First-principles data

Task: estimate the DFT-r2SCAN result for Bi2GeO5 [Pnma, #62] (remark: without LO-TO splitting).
Answer: highest Γ-point phonon frequency 796 cm-1

Task: estimate the DFT-r2SCAN result for DyNi4Cd [F-43m, #216] (remark: without LO-TO splitting).
Answer: highest Γ-point phonon frequency 299 cm-1

Task: estimate the DFT-r2SCAN result for Ba(BF4)(PF6) [P-62m, #189] (remark: has imaginary modes; without LO-TO splitting).
Answer: highest Γ-point phonon frequency 1122 cm-1

Q: What does r2SCAN+rVV10 give for Ba2ZnGeO [P21/m, #11] (remark: without LO-TO splitting)?
A: The highest Γ-point phonon frequency is 393 cm-1.

Q: What does r2SCAN+U give for SrMn(PO4)2 [P-3, #147] (remark: without LO-TO splitting)?
A: The highest Γ-point phonon frequency is 1158 cm-1.

Task: estimate the DFT-r2SCAN result for LaPd2Al3 [P6/mmm, #191] (remark: without LO-TO splitting).
Answer: highest Γ-point phonon frequency 395 cm-1

Task: estimate the DFT-r2SCAN result for PbPdSi(P2O7)2 [P21/m, #11] (remark: without LO-TO splitting).
Answer: highest Γ-point phonon frequency 1265 cm-1

Q: What does DFT-r2SCAN give for La7ScAl8O24 [Pm-3m, #221] (remark: has imaginary modes; without LO-TO splitting)?
A: The highest Γ-point phonon frequency is 813 cm-1.

Task: estimate the DFT-r2SCAN result for BaPtGe [P213] (remark: without LO-TO splitting).
Answer: highest Γ-point phonon frequency 231 cm-1

Q: What does r2SCAN+U give for BiCrSnO6 [P42nm, #102] (remark: without LO-TO splitting)?
A: The highest Γ-point phonon frequency is 725 cm-1.

Q: What does DFT-r2SCAN give for Ca2PtN2 [I4/mmm, #139] (remark: without LO-TO splitting)?
A: The highest Γ-point phonon frequency is 760 cm-1.

Task: estimate the DFT-r2SCAN result for ScF3 (scandium(III) fluoride) [P6/mmm, #191] (remark: without LO-TO splitting).
Answer: highest Γ-point phonon frequency 585 cm-1
Experiment gives ScF3 (Pm-3m) a highest zone-centre phonon of 520 cm⁻¹ (powder, infrared absorption band).

Q: What does DFT-r2SCAN give for La3InCrS7 [P1, #1] (remark: without LO-TO splitting)?
A: The highest Γ-point phonon frequency is 357 cm-1.

Task: estimate the DFT-r2SCAN result for Mg2Au [Pnma, #62] (remark: without LO-TO splitting).
Answer: highest Γ-point phonon frequency 292 cm-1

Task: estimate the DFT-r2SCAN result for U2OsAl3 [P63/mmc] (remark: without LO-TO splitting).
Answer: highest Γ-point phonon frequency 427 cm-1

Q: What does DFT-r2SCAN give for R-Nb2O5 [C2/m] (remark: without LO-TO splitting)?
A: The highest Γ-point phonon frequency is 826 cm-1.
Experimentally, it has a highest zone-centre phonon of 995 cm⁻¹ (N, 298 K).

Q: What does r2SCAN+U give for Ba2Mn(PO4)2 [P21/c] (remark: without LO-TO splitting)?
A: The highest Γ-point phonon frequency is 1158 cm-1.

Q: What does DFT-r2SCAN give for NdAlH6 [R-3m] (remark: has imaginary modes; without LO-TO splitting)?
A: The highest Γ-point phonon frequency is 1722 cm-1.

Task: estimate the r2SCAN+rVV10 result for HfSbS4 [C2/m, #12] (remark: has imaginary modes; without LO-TO splitting).
Answer: highest Γ-point phonon frequency 333 cm-1

Task: estimate the DFT-r2SCAN result for wurtzite-derived Zn2PN3 (remark: without LO-TO splitting).
Answer: highest Γ-point phonon frequency 991 cm-1

Q: What does r2SCAN+U give for 1:2 ordered perovskite Sr3NiTa2O9 (remark: without LO-TO splitting)?
A: The highest Γ-point phonon frequency is 878 cm-1.

Task: estimate the DFT-r2SCAN result for ZrSe [Pnma] (remark: without LO-TO splitting).
Answer: highest Γ-point phonon frequency 229 cm-1

Q: What does r2SCAN+rVV10 give for BiGeTe3 [C2/m, #12] (remark: without LO-TO splitting)?
A: The highest Γ-point phonon frequency is 170 cm-1.

Task: estimate the r2SCAN+rVV10 result for Lu(OH)2Cl [Pnma] (remark: without LO-TO splitting).
Answer: highest Γ-point phonon frequency 3707 cm-1

Task: estimate the r2SCAN+U result for GeWF6 [R-3, #148] (remark: has imaginary modes; without LO-TO splitting).
Answer: highest Γ-point phonon frequency 607 cm-1

Q: What does r2SCAN+U give for MgFeF4 [Cmmm, #65] (remark: without LO-TO splitting)?
A: The highest Γ-point phonon frequency is 512 cm-1.

Task: estimate the DFT-r2SCAN result for Hg2ZnS3 [P3m1, #156] (remark: without LO-TO splitting).
Answer: highest Γ-point phonon frequency 321 cm-1

Task: estimate the DFT-r2SCAN result for Mn5Fe [Cmmm] (remark: without LO-TO splitting).
Answer: highest Γ-point phonon frequency 273 cm-1

Q: What does r2SCAN+U give for NiAlCrO4 [P41, #76] (remark: without LO-TO splitting)?
A: The highest Γ-point phonon frequency is 727 cm-1.

Task: estimate the DFT-r2SCAN result for LaVGe3 [P63/mmc, #194] (remark: without LO-TO splitting).
Answer: highest Γ-point phonon frequency 277 cm-1

Task: estimate the DFT-r2SCAN result for Fe7Pt [Im-3m, #229] (remark: without LO-TO splitting).
Answer: highest Γ-point phonon frequency 307 cm-1

Task: estimate the DFT-r2SCAN result for Sc3SbO7 [C2221, #20] (remark: has imaginary modes; without LO-TO splitting).
Answer: highest Γ-point phonon frequency 880 cm-1